Simulation summary

Formula, Symmetry, Method, E_f [eV atom⁻¹], observed
AgZn3GaS5, P1, r2SCAN+rVV10, -0.82, -
spinel ZnFe2O4, Fd-3m, HSE06, -1.70, "formation enthalpy = -1172 kJ/mol (298 K, Barin's thermochemical tables)"
Y2MnSe4, Fd-3m, HSE06, -1.83, -
BaGeN2, Cmce, r²SCAN, -0.69, -
BaNi2As4, Fddd, r²SCAN, -0.56, -
Rb3ErF6, Fm-3m, r2SCAN+rVV10, -3.56, -
CaSb4Te7, P-3m1, r2SCAN+rVV10, -0.41, -
Hf6Co8Be15, R3m, r²SCAN, -0.27, -